First-principles data

W2N [R-3m]
functional: GGA-PBEsol
computed band gap E_g: 0.00 eV

monoclinic ordered CdTe0.25S0.25Se0.5 [No. 8], 1 + 1 superlattice
functional: GGA-PBE
calculated density: 6.543 g/cm³
average distance from each atom to its closest neighbor: 2.755 Å
a-axis length: 13.58 Å
b: 4.035 Å
c lattice constant: 7.210 Å
conventional unit cell angle β: 99.73 degrees

Cs2Cd2Br3Cl3 [R-3m], 1 + 1 superlattice
functional: GGA-PBEsol
volume: 30.6 Å^3/atom

trigonal Ag2Cu4SnAu [No. 156], 1 + 1 superlattice
functional: LAK
electronic density of states near the Fermi level (within about 0.4 eV): 0.294 states/eV per atom

hexagonal Ni7Sn4 [No. 187]
functional: MACE-MPA-0 (machine-learned potential)
volume: 14.8 Å^3/atom

trigonal RuCoNi [No. 156]
functional: MACE-MPA-0 (machine-learned potential)
volume: 12.2 Å^3/atom

tetragonal CsSnClIBr [No. 123], 1 + 1 superlattice
functional: GGA-PBEsol
remark: doubtful: it includes the strain energy of another functional's geometry
formation energy per atom: -1.31 eV atom⁻¹

NiRuSi4 [P4/mmm], 1 + 1 superlattice
functional: LDA
electronic density of states near the Fermi level (within about 0.4 eV): 0.350 states/eV per atom

Sb2SSeTe, two-dimensional (2D) nanosheet, two layers, parallel, Te over S
functional: PBE+D3(BJ)
interlayer binding energy of the bilayer: 0.235 J/m2

SiSSe, two-dimensional (2D) nanosheet, two layers, parallel, Se over Se
functional: LDA
remark: doubtful
electron affinity χ: 5.70 eV

cubic Nb3Sb [No. 223]
functional: GGA-PBE
volume: 18.5 Å^3/atom
measured: volume = 18.24 Å³/atom (diffraction)

hexagonal SiC [No. 187]
functional: LDA
electron effective mass m*: 0.35 mₑ
measured: SiC (phase not stated): electron mass = 0.6 m_e

monoclinic CoNi3Al4Si4 [No. 11], 4 + 4 superlattice
functional: LDA
formation energy per atom: -0.52 eV atom⁻¹

tetragonal NbCr2RuC2 [No. 99]
functional: GGA-PBEsol
computed band gap E_g: 0.00 eV

HfSe2, sheet, two layers, parallel, Se over Hf
functional: PBE0@PBE
electron affinity χ: 4.47 eV

tetragonal NiPdAgSn [No. 129], 1 + 1 superlattice
functional: GGA-PBEsol
calculated density: 10.69 g/cm³
average distance from each atom to its closest neighbor: 2.671 Å
a-axis length: 4.347 Å
c lattice constant: 6.441 Å
average distance from Ni to its 8 nearest neighbors: 2.641 Å
average distance from Pd to its 8 nearest neighbors: 2.772 Å